Simulation summary

Within GW (G0W0 from PBE), In2SeS (space group P-6m2) is found to have a theoretical smallest direct gap of 1.102 eV.
SnGe3Te4 (space group C2/m) was studied in LDA (VWN), where its theoretical smallest direct gap equals 0.362 eV.
Within r²SCANh, AlBiSc2O6 (space group R3) (+2.25% shear deformation between [11-20] and [0001]) is found to have a theoretical smallest direct gap of 3.643 eV.
InSc2YN4 (space group I4/mmm) was studied in PBE0, where its theoretical smallest direct gap equals 2.442 eV.
CdZnO2 (space group P3m1) (-1% uniaxial strain along [0001]) was studied in HSE, where its theoretical smallest direct gap equals 1.253 eV.
Within HSE, germanium diselenide (GeSe2) (space group P42/nmc) (at the lattice parameters of GeS2) is found to have a theoretical smallest direct gap of 1.436 eV. As measured, unstrained GeSe2 (P21/c) has a band gap of 2.5 eV (crystalline).
Within HSE, HfSSe (space group P3m1) (+2.25% shear deformation between [1-100] and [0001]) is found to have a theoretical smallest direct gap of 2.437 eV.
A 2D sheet of Bi2Sb2SeTe2S3 was studied in PBE0@PBE, where its theoretical smallest direct gap equals 1.676 eV.
cubic perovskite barium zirconate was studied in GW (G0W0 from PBE), where its theoretical smallest direct gap equals 4.855 eV. Measurements on it find a smallest direct gap of 5.3 eV (cubic perovskite, Γ-Γ).
K3B2Ta2NbO12 (space group Amm2) was studied in PBE0, where its theoretical smallest direct gap equals 4.663 eV.
Within GGA-PBE, InAl3O6 (space group Cm) (on the lattice of InGa3O6) is found to have a theoretical smallest direct gap of 1.988 eV.
Within PBE0@PBE, potassium tungstate (K2WO4) (space group C2/m) ((001)-plane biaxial strain: -0.8%) is found to have a theoretical smallest direct gap of 7.230 eV.
Al4TeSe2S (space group P3m1) ((0001)-plane biaxial strain: -1.5%) was studied in PBE0, where its theoretical smallest direct gap equals 2.760 eV.
Within GGA-PBE, cubic strontium hafnate (space group Pm-3m) is found to have a theoretical smallest direct gap of 4.062 eV. Experimentally, SrHfO3 (Pnma) has a band gap of 6.1 eV (film, spectroscopic ellipsometry).
Cd2SO (space group P4/mmm) ((110)-plane biaxial strain: +0.5%) was studied in r²SCAN, where its theoretical smallest direct gap equals 1.510 eV.
Within HSEsol, spinel magnesium indium oxide (space group Fd-3m) is found to have a theoretical smallest direct gap of 3.435 eV.
platinum disulfide (PtS2) (space group P-3m1) was studied in rev-vdW-DF2, where its theoretical smallest direct gap equals 0.720 eV.
Within GW (G0W0 from PBE), aluminum niobate (AlNbO4) (space group P-4m2) is found to have a theoretical smallest direct gap of 3.473 eV.
germanium disulfide (GeS2) (space group P6222) was studied in GGA-PBEsol, where its theoretical smallest direct gap equals 0.950 eV.
Within HSE06@PBE, Al3AsSb2 (space group P3m1) is found to have a theoretical smallest direct gap of 0.746 eV.
Within vdW-DF-cx, LiNb2AgO6 (space group R32) is found to have a theoretical smallest direct gap of 1.370 eV.
Within HSE, GeSiO4 (space group P21) ((100)-plane biaxial strain: -1.2%) is found to have a theoretical smallest direct gap of 5.754 eV.
AlInCu2O4 (space group P2/m) was studied in GGA-PBEsol, where its theoretical smallest direct gap equals 1.160 eV.
Within HSE06@PBE, AlBiO3 (space group R3m) ((0001)-plane biaxial strain: +1.5%) is found to have a theoretical smallest direct gap of 4.076 eV.
Within PBE0@PBE, hafnium germanate (HfGeO4) (space group P-421m) ((001)-plane biaxial strain: -1.2%) is found to have a theoretical smallest direct gap of 5.264 eV.
Pb7S6Se (space group C2/m) (ε_[001] = +2%, uniaxial) was studied in HSE06@PBE, where its theoretical smallest direct gap equals 0.795 eV.
calcium telluride (CaTe) (space group P63/mmc) was studied in GGA-PBEsol, where its theoretical smallest direct gap equals 2.341 eV.
Within HSE06@PBE, ZrGe3O8 (space group C222) (-0.5% biaxial strain in the (001) plane) is found to have a theoretical smallest direct gap of 3.983 eV.
CsRbClI (space group P4mm) (-2.4% biaxial strain in the (001) plane) was studied in GW (G0W0 from LDA), where its theoretical smallest direct gap equals 6.324 eV.
rocksalt strontium sulfide (space group Fm-3m) (ε_[001] = +3%, uniaxial) was studied in HSE03, where its theoretical smallest direct gap equals 3.755 eV. In experiments on unstrained SrS (NaCl structure, Fm-3m), the smallest direct gap is 4.83 eV (2 K, at X).
Al3ScN4 (space group Cm) (+2% biaxial strain parallel to (100), zero out-of-plane strain) was studied in GGA-PBE, where its theoretical smallest direct gap equals 3.267 eV.
Within HSE06@PBE, TaLi7O6 (space group R3) ((0001)-plane biaxial strain: +1.5%) is found to have a theoretical smallest direct gap of 6.492 eV.